First-principles data

Crystal  Space group  System  Functional  Calculated smallest direct gap [eV]  experiment
Sn3Si2GeO12  #3  at 10 GPa  DFT-LDA  1.836  -
trigonal Se  P3221  +1.6% biaxial strain in the (0001) plane  HSE06@PBE  1.282  unstrained Se (P3221): smallest direct gap 1.95 eV (at an unstated temperature)
YSc3AlN5  #8  -  DFT (PBEsol)  0.844  -
sulvanite-type copper tantalum sulfide  -  -  GW (G0W0@PBEsol)  3.017  -
Cs2PdC2  #164  -  GW (G0W0@PBE)  2.406  -
Mg2Cd2Te3Se  #5  -  HSE06@PBE  2.207  -
SiGe  #187  -1% isotropic strain within the (10-10) plane  GW (G0W0@PBE)  1.019  -
Ba2OBr2  #65  -  DFT (PBE)  3.189  -